First-principles data

RbHgF3 (Pnma, No. 62) by DFT-HSE06 → atomic volume 18.7 Å³ per atom; vs experimental value: RbHgF3 (Pm-3m): volume = 17.86 Å³/atom (diffraction)
NbPd2Pt (Pmmn, No. 59) by DFT-r2SCAN → atomic volume 15.4 Å³ per atom
NaMnFeO4 (Pmmn, No. 59) by DFT-r2SCAN → atomic volume 11.7 Å³ per atom
La8Ni4Br7 (C2/m, No. 12) by DFT-r2SCAN → atomic volume 27.8 Å³ per atom; vs experimental value: volume = 27.15 Å³/atom (293 K, diffraction)